Simulation summary

HfZrN₂Cl₂, two-dimensional structure; DFT-HSE06; calculated band gap: 3.15 eV
rock-salt hafnium nitride; LDA+SOC; density of states within about 0.2 eV of the Fermi level: 0.296 states/eV per atom; mean Fermi velocity: 10.89 10⁵ m/s
Ge2InScTe5 in P-3m1; rev-vdW-DF2; volume: 29.1 Å³/atom
rhombohedral Ta₂Si₄C₅ in R-3m, rhombohedral; rVV10; volume: 11.6 Å³/atom
trigonal Li₃Ag₃Cl₅Br in P3m1, trigonal; DFT-PBE; calculated band gap: 1.56 eV
monoclinic Pb₃ZrNb₂O₉ in Pm, monoclinic; DFT-PBE; volume: 14.1 Å³/atom
Ti4AlN5 in R-3m; optB88-vdW (remark: doubtful: it includes the strain energy of another functional's geometry); energy of formation: -2.03 eV/atom
rhombohedral indium phosphide in R-3m, rhombohedral, at a pressure of 12 GPa; GW (G0W0@PBE); calculated band gap: 0.79 eV; vs experiment: InP (cubic (-43m), F-43m) at ambient pressure: band gap = 1.35 eV
orthorhombic Hf₃TiSi₈ in C222, orthorhombic, +3% equibiaxial strain in (001); DFT-PBE; lattice constant a: 8.801 Å; lattice constant b: 9.103 Å; lattice constant c: 4.945 Å; density: 6.773 g/cm³; mean distance to the nearest neighbour: 2.659 Å; shortest distance from Hf to its first shell of neighbours: 2.712 Å
W2CSi in P-6m2; DFT-PBE; density of states within about 0.2 eV of the Fermi level: 0.324 states/eV per atom; mean Fermi velocity: 4.865 10⁵ m/s
orthorhombic YBa₂Cu₃O₇ in Pmmm, orthorhombic; DFT-r2SCAN; volume: 13.2 Å³/atom; vs experiment: volume = 13.30 Å³/atom (diffraction)
tetragonal Ni₆CuAl in P4/mmm, tetragonal, +5.4% shear deformation between [001] and [110]; DFT-r2SCAN; calculated band gap: 0.00 eV
orthorhombic ZrNbSi₂ in Pmmm, orthorhombic; vdW-DF-cx; mean Fermi velocity: 5.204 10⁵ m/s
In in C2/m; DFT (LDA); density of states within about 0.4 eV of the Fermi level: 0.468 states/eV per atom
Si5C7 in Cm; DFT-r2SCAN; calculated band gap: 0.00 eV
KH2PO3Te in Cm; SevenNet-l3i5+D3(BJ) (machine-learned potential); lowest optical phonon at the zone centre (negative if imaginary): 64.75 cm⁻¹
Ca2NiAl3O8 in P21; PBE+U; energy of formation: -2.96 eV/atom
TiSi3C4 in Cm; DFT-r2SCAN; density: 3.617 g/cm³; mean distance to the nearest neighbour: 1.778 Å; lattice constant a: 9.369 Å; lattice constant b: 2.737 Å; lattice constant c: 6.837 Å; β of the conventional cell: 109.3 °
trigonal W₂Se₃Te in P3m1, trigonal; HSE06@PBE; calculated band gap: 1.26 eV
tetragonal Sr₂NbSnO₆ in P4/mmm, tetragonal; MACE-MPA-0 (machine-learned potential) (remark: without LO-TO splitting); top optical phonon: 607 cm-1
rhombohedral PtCu₅Al₂ in R-3m, rhombohedral; DFT (LDA) (remark: doubtful: it includes the strain energy of another functional's geometry); energy of formation: -0.26 eV/atom
monoclinic Tl₂ZnHfS₄ in C2/m, monoclinic; DFT-PBE; density: 6.837 g/cm³; mean distance to the nearest neighbour: 2.639 Å; lattice constant a: 15.16 Å; lattice constant b: 3.696 Å; lattice constant c: 6.810 Å; β of the conventional cell: 96.37 °
monoclinic In₃GaN₄ in Pm, monoclinic; DFT-PBEsol; lattice constant a: 5.587 Å; lattice constant b: 3.439 Å; lattice constant c: 5.991 Å; density: 6.782 g/cm³; mean distance to the nearest neighbour: 2.049 Å; β of the conventional cell: 90.10 °
hcp zinc, at a pressure of 6 GPa; DFT-PBEsol; lattice constant a: 2.575 Å; lattice constant c: 4.658 Å; density: 8.119 g/cm³; mean distance to the nearest neighbour: 2.575 Å; shortest distance from Zn to its first shell of neighbours: 2.575 Å; longest distance from Zn to its first shell of neighbours: 2.763 Å; vs experiment: Zn (hcp, P63/mmc) at ambient pressure: density = 7.14 g/cm³ (293 K); Zn (hex, P63/mmc) at ambient pressure: a = 2.66 Å
tetragonal Hg₂STe in P4/mmm, tetragonal, at a pressure of 3 GPa; DFT-PBE; calculated band gap: 0.00 eV
orthorhombic antimony sulfobromide in Pnma, orthorhombic, +1.2% equibiaxial strain in (100); PBE+D3(BJ); lattice constant a: 8.108 Å; lattice constant b: 3.980 Å; lattice constant c: 9.852 Å; density: 4.884 g/cm³; mean distance to the nearest neighbour: 2.659 Å; shortest distance from Sb to its first shell of neighbours: 2.513 Å; vs experiment: SbSBr (Pnma): a = 8.26, b = 3.97, c = 9.79 Å (diffraction, on the paper's own axes); unstrained SbSBr (Pnma): density = 4.94 g/cm³ (298 K, X-ray)
B3 aluminum arsenide, -1.5% [111] uniaxial strain; GFN1-xTB (tight binding) (remark: without LO-TO splitting); top optical phonon: 345 cm-1; vs experiment: unstrained AlAs (zinc blende, F-43m): highest zone-centre phonon = 363 cm⁻¹ (Raman)
monoclinic Ge₂SiN₄ in Pm, monoclinic, +3% equibiaxial strain in (001); DFT-PBEsol (remark: doubtful); hole mass (harmonic mean over directions): 1.305 m_e; energy relative to the unstrained cell: 23.41 meV/atom
B3 aluminum antimonide; DFT-PBE (remark: doubtful); static permittivity: 13.5; vs experiment: static permittivity = 12.04
VS2 in P-3m1, +3.6% biaxial strain in the (0001) plane, other dimensions held; DFT (LDA) (remark: doubtful: it includes the strain energy of another functional's geometry); energy relative to the unstrained cell: 47.28 meV/atom
rhombohedral K₂ClBr in R-3m, rhombohedral; vdW-DF2; calculated smallest direct gap: 4.248 eV
L12 NbRh₃; DFT-r2SCAN (remark: without LO-TO splitting); top optical phonon: 218 cm-1